First-principles data

crystal & symmetry & system & theory & calculated band gap [eV] & observed \\
\hline
trigonal Ga$_2$Cu$_2$TiMg & P-3m1, #164 & - & DFT (PBEsol) & 0.00 & - \\
cubic ordered RuGa$_{0.5}$Al$_{0.5}$ & Fm-3m, #225 & - & SOGGA & 0.00 & - \\
tetragonal In$_2$Ba$_3$O$_6$ & I4/mmm, #139 & strained +3% in shear between [110] and [001] & hybrid DFT (HSE06) & 2.15 & unstrained In2Ba3O6 (tetragonal, I4/mmm): band gap 2.8 eV (powder) \\
WAg2Cu & I4/mmm & - & hybrid DFT (HSE06) & 0.00 & - \\